DFT results

Calculations on VWCO (space group R3m) with r2SCAN+rVV10 (remark: doubtful: it includes the strain energy of another functional's geometry) yield a ΔHf of -0.78 eV per atom.
With DFT (PBE), we obtain for Fe4Co3Pd (space group P4/mmm) (cell parameters taken from Fe4Co3Ni) a nearest-neighbor distance averaged over all atoms of 2.425 Å and a Pd-site bond length averaged over the 8 nearest neighbours of 2.542 Å.
With DFT (PBEsol), we obtain for FeB-type YNi (under 5 GPa pressure) a unit cell dimension a of 6.798 Å, a cell parameter along the b axis of 4.096 Å, a unit-cell parameter c of 5.251 Å, a crystal density of 6.704 g/cm3, a nearest-neighbor distance averaged over all atoms of 2.638 Å and a d_min(Y–first shell) of 2.776 Å. In experiments on YNi (Pnma), a = 7.12 Å (single crystal, single-crystal rotation and Weissenberg X-ray photographs, on the paper's own axes).
Calculations on LaAlO3 (space group P3m1) with DFT (PBEsol) yield an ε(0) of 24.1. Experimentally, LaAlO3 (phase not stated) has a static permittivity of 23.4 (microwave substrate).
With DFT (PBE), we obtain for MoReS3Te (space group P3m1) a near-Fermi-level density of states (DOS, window half-width ≈ 0.2 eV) of 0.359 states/eV per atom.
With vdW-DF-cx, we obtain for K2ReF4Cl2 (space group P4/mmm) (at 4.5 GPa) (remark: doubtful) a near-Fermi-level density of states (DOS, window half-width ≈ 0.2 eV) of 0.433 states/eV per atom.
Calculations on fluorite-type Al2Cu ((001) plane strained biaxially by -3%) with DFT (PBEsol) yield a lowest zone-center optical phonon frequency (negative if imaginary) of 263.0 cm⁻¹.
Calculations on Li2TaPO6 (space group R-3) with HSE06@PBE yield a theoretical lowest direct bandgap of 5.737 eV.